DFT results

r2SCAN predicts that ordered Hf$_{0.5}$Ti$_{0.5}$O$_2$ in I4$_1$md, #109 has an a of 6.667 Å and a c lattice constant of 6.170 Å.
PBEsol predicts that Al substituting for Cd in CdSnSbBi in R3m (14.3% Al) has an a of 4.679 Å, a c lattice constant of 22.40 Å, a mean dopant–neighbour distance over the 4 closest atoms of 2.705 Å and an atomic volume change ΔΩ/Ω$_0$ of -0.647 %.
PBEsol predicts that a neutral Pb vacancy in Pb2SSe in R-3m (28-atom cell) has an average displacement of first-nearest-neighbor atoms away from the defect site of 0.106 Å and a maximum host-atom displacement of 0.157 Å.
PBE gives a (110) slab of rock salt scandium nitride (6.4 Å film) an electron affinity of 2.52 eV.
GFN1-xTB (tight binding) predicts that tungsten sulfoselenide in Cm, #8 has a volume of 17.7 Å3/atom.
PBE gives a (0001) slab of hexagonal close-packed rhodium (8.8 Å film) an E$_{surf}$ of 1.99 J/m^2.
LDA predicts that a neutral iodine vacancy (next to 1 Cd and 1 Hg) in ordered Cd$_{0.25}$Hg$_{0.75}$I$_2$ in P$\bar{4}$2m, #111 (24-atom cell) (remark: doubtful: a missing or small moment may come from starting with too little spin, or none) has a total spin moment per cell of 0.000 Bohr magnetons and a largest atomic spin magnetic moment of 0.000 Bohr magnetons.
LDA (VWN) gives CdSnS$_2$ in R3m, #160 a computed band gap of 0.56 eV.
r2SCAN gives copper replacing magnesium in magnesium oxide (1 in 16) a substitution energy E$_{sub}$ of 5.23 eV.
MACE-MPA-0 (machine-learned potential) predicts that Al$_3$InGa$_4$O$_{12}$ in P$\bar{3}$m1, #164 has a bulk modulus of 185 GPa.
GFN1-xTB (tight binding) gives ordered AlAs$_{0.5}$P$_{0.5}$ in Cm, #8 an isotropic shear modulus μ (Hill approximation) of 33.15 GPa, a Young's modulus E in the Hill approximation of 85.63 GPa, a highest zone-center phonon frequency of the computed cell of 390.7 cm^-1, a ΔH$_{mix}$ relative to AlAs (P63mc) and AlP (P63mc) of -27.26 meV per atom, a Hill-averaged Poisson ratio of 0.291 and an empirically estimated Vickers hardness of 5.006 GPa.
PBE predicts that rhodium silicide in P2$_1$/c, #14 has a volume of 13.4 Å3/atom. When RhSi (P21/c) is measured, the volume is 13.04 Å³/atom (diffraction).
PBE predicts that selenium replacing chlorine in vacancy-ordered double perovskite cesium hafnium chloride (1 in 24) has a total spin moment per cell of 1 Bohr magnetons and a largest atomic spin magnetic moment of 0.485 Bohr magnetons.
PBE predicts that ordered Sc$_{0.5}$Ga$_{0.5}$N in P3m1, #156 has a volume of 13.2 Å3/atom.
PW91 predicts that InGa$_2$N$_3$ in Cmc2$_1$, #36 (remark: doubtful: it includes the strain energy of another functional's geometry) has a formation energy of -0.42 eV/atom.
PBE gives a neutral germanium vacancy in a sheet of ordered Sn$_{0.5}$Ge$_{0.5}$S$_2$ (24-atom cell) a thickness d from the bottommost to the topmost atom of 3.947 Å, an average displacement of first-nearest-neighbor atoms away from the defect site of -0.152 Å and a maximum host-atom displacement of 0.915 Å.
PET-OMat-S (machine-learned potential) gives the (10-10) surface of wurtzite AlSb in P63mc (7.6 Å film) an E$_{surf}$ of 0.48 J/m^2.
PBE predicts that a (100) slab of Rh$_3$Ni$_2$ in C2/m, #12 (7.5 Å film) has an E$_{vac}$ − E$_F$ of 4.80 eV.
r2SCAN gives B1 zirconium nitride a volume of 12.1 Å3/atom. Experimentally, it has a volume of 11.99 Å³/atom (diffraction).
PET-OMat-S (machine-learned potential) predicts that the (010) surface of Ca2PdCd in Amm2 (8.3 Å film) has an E$_{surf}$ of 0.53 J/m^2.
LDA (VWN) predicts that a (110) slab of B2 LuAu in Pm$\bar{3}$m, #221 (7.4 Å film) (remark: doubtful) has a DOS within ~0.2 eV of E$_F$ of 0.705 states/eV per atom.
PBE+D3(BJ) gives beta-GaS in P63/mmc a directionally averaged hole effective mass (harmonic mean) of 0.408 m₀.
PET-MAD-S 1.6 (machine-learned potential) predicts that a (100) slab of TaReSi$_4$ in C2/m, #12 (11.9 Å film) has an E$_{surf}$ of 1.72 J/m^2.
mBJ predicts that CdAlGaS4 in C2 (remark: doubtful) has a directionally averaged hole effective mass (harmonic mean) of 2.507 m₀.
r2SCAN gives a nanosheet of Cd$_2$PbBr$_6$ an ionization potential (IP) of 7.24 eV.
MACE-MPA-0 (machine-learned potential) predicts that AgIr3 in Pm-3m has a volume of 14.9 Å3/atom.
LDA predicts that ZrSnS$_2$Te$_2$ in P3m1, #156 has a DOS within ~0.4 eV of E$_F$ of 0.315 states/eV per atom.
optB88-vdW predicts that Cd$_3$Se$_2$S in Cc, #9 has a computed band gap of 0.57 eV.
PBE gives YCuCoP$_2$ in I$\bar{4}$m2, #119 a volume of 14.5 Å3/atom.
MACE-MPA-0 (machine-learned potential) gives Ti$_2$Ni$_2$GeSi in Pmn2$_1$, #31 a softest optical mode frequency at q = 0 (negative if unstable) of 102.4 cm^-1.
PBEsol predicts that a (010) slab of silicon carbide in Cm, #8 (7.2 Å film) has an E$_{vac}$ − E$_F$ of 4.78 eV. Experimentally, SiC (phase not stated) has a work function of 3.5 eV (thermionic emission).
rev-vdW-DF2 gives a nanosheet of InGaSSe in R3m, #160 (3 layers) (remark: doubtful) an ionization potential (IP) of 5.35 eV.